First-principles data

Formula  Symmetry  Case  Functional  Remark  Result  observed
Ba2PbHfO6  P4/mmm  -  PBE  -  ρ_calc 8.064 g cm⁻³; mean distance to the closest neighbouring atom 2.286 angstrom; lattice parameter a 4.272 angstrom; lattice parameter c 8.533 angstrom; average distance from the Hf site to its 6 nearest neighbors 2.111 angstrom  -
CoNi2Al3  C2/m  -  PBEsol  -  mean atomic volume 11.6 Å3/atom  -
Rb₂Fe₄Zn₂O₇  P4₂/mnm  -  PBE+U  -  maximum site-projected spin moment 3.690 μB  -
Sn₂PtS₅Se  P3m1  -  rev-vdW-DF2  -  computed direct gap E_g,dir 1.188 eV  -
MgNb2O6  Cmmm  -  PBE  -  computed direct gap E_g,dir 2.319 eV  MgNb2O6 (Pbcn): optical gap = 4.2 eV (single crystal, 15 K, optical absorption edge)
BaMnPAs  I4/mmm  -  PBEsol  -  enthalpy of formation -0.74 eV per atom  -
VOTe  Cmmm  -  r2SCAN  -  density of states within about 0.2 eV of the Fermi energy 0.461 states/eV per atom; spin polarisation of the electronic states near the Fermi level 64.08 %; maximum site-projected spin moment 1.855 μB  -
zirconium oxide (ZrO₂)  C2/m  -  PBEsol0  -  computed direct gap E_g,dir 7.073 eV  ZrO2 (monoclinic, P21/c): smallest direct gap = 5.3 eV (electron energy loss spectroscopy)
PbCdSSe  R3m  -  PBEsol  without LO-TO splitting  highest-frequency Γ mode without LO–TO splitting 203 cm^-1  -
Sn₃P₂S₃  P6̄2m  -  r2SCAN+rVV10  -  density of states within about 0.2 eV of the Fermi energy 0.440 states/eV per atom  -
ordered Mg₀.₂Hg₀.₈S  R3m  -  PBE  -  mean atomic volume 26.2 Å3/atom  -
SrCaSn₂O₆  I4̄2m  -  mBJ  -  electron band mass 0.36 m_0  -
LiPdAl₂  Fm3̄m  -  r2SCAN  -  density of states within about 0.2 eV of the Fermi energy 0.214 states/eV per atom; average band velocity magnitude at E_F 11.25 10⁵ m/s  -
tetragonal tungsten silicide  I4/mmm  -3.6% axial strain along [001] at fixed cross-section  LDA  -  density of states within about 0.2 eV of the Fermi energy 0.081 states/eV per atom  -
BaSrF4  P4/nmm  +1% biaxial strain in the (001) plane, other dimensions held  SevenNet-0 (machine-learned potential)  -  elastic strain energy 1.710 meV atom⁻¹; average in-plane normal stress (+ tensile, − compressive) 1.430 GPa  -
cubic lutetium dihydride  -  -  PET-OMat-S (machine-learned potential)  -  polycrystalline shear modulus in the Voigt-Reuss-Hill approximation 58.43 GPa; aggregate Young's modulus Y (VRH) 143.7 GPa; C11 136.6 GPa; C12 64.44 GPa; C44 80.74 GPa; VRH Poisson's ratio 0.229  -
WMoSSe₃  P3m1  -  PBE+D3(BJ)  -  enthalpy of formation -0.72 eV per atom  -
purple plague (gold dialuminide)  -  under an applied pressure of 10 GPa  PBE  -  mean atomic volume 17.4 Å3/atom  AuAl2 (Fm-3m) at ambient pressure: volume = 18.00 Å³/atom (diffraction)
potassium lutetium sulfide (KLuS₂)  R3̄m  ε_biax = +1.5% in the (101̄0) plane  r2SCAN  -  frequency of the lowest Γ-point optical mode (negative values denote imaginary frequencies) 93.61 cm^-1; direction-averaged optical dielectric constant 4.478; orientationally averaged refractive index in the long-wavelength limit 2.116  -
TiSnO₄  F4̄3m  -  PBEsol  without LO-TO splitting  highest-frequency Γ mode without LO–TO splitting 964 cm^-1  -
La₂TiFeO₆  R3̄  -  HSE03  -  maximum site-projected spin moment 3.636 μB  -
B1 indium mononitride  -  -  HSE06  -  computed band-gap energy 0.94 eV  InN (phase not stated): band gap = 0.7 eV (approximate, revised value)
Bi₃SbTe₆  -  2D sheet  HSE06  -  electron affinity χ 4.28 eV  -
TlSbI₄  Cmmm  -  PBEsol  -  mean atomic volume 44.4 Å3/atom  -
dicopper sulfide (Cu₂S)  Pn3̄m  -  B3PW91  -  computed band-gap energy 2.81 eV  Cu2S (P21/c): band gap = 1.2 eV (p-type)
CsRbAgAsCl6  F-43m  -  TPSS  -  mean atomic volume 28.8 Å3/atom  -
InAlO₃  R32  +1% biaxial (0001) strain at constant perpendicular cell length  revPBE+D3(BJ)  doubtful  directional harmonic mean hole mass ⟨1/m_h*⟩⁻¹ 1.895 m_0  -
CrFeO3  R-3  -1.2% uniaxial strain along [0001]  PBE  -  total magnetic moment per atom 0.40 Bohr magnetons per atom  -
ordered Ta₀.₅Nb₀.₅P  Imm2  17% unlike-species pairs, Imm2 ordering  SevenNet-0 (machine-learned potential)  -  E_rel (reference: Imm2 ordering, 33% unlike pairs) 0.000 meV atom⁻¹  -
AgCu₂Sn  P6̄m2  ε_biax = +1.6% in the (0001) plane  r2SCAN  -  lattice parameter a 4.183 angstrom; lattice parameter c 4.775 angstrom; ρ_calc 8.116 g cm⁻³; mean distance to the closest neighbouring atom 2.539 angstrom; minimum distance from Cu to its nearest neighbors 2.384 angstrom; distance from copper to the furthest atom in its first coordination sphere 2.695 angstrom  -
Mg3ZnS4  Pm-3m  -2.25% biaxial strain in the (001) plane  PBEsol  -  ρ_calc 3.366 g cm⁻³; mean distance to the closest neighbouring atom 2.512 angstrom; minimum distance from Mg to its nearest neighbors 2.512 angstrom; distance from magnesium to the furthest atom in its first coordination sphere 2.605 angstrom; strain perpendicular to the (001) plane 1.394 %  -
Pt₃Cd₇  Im3̄m  -  PW91  -  density of states within about 0.4 eV of the Fermi energy 0.383 states/eV per atom  -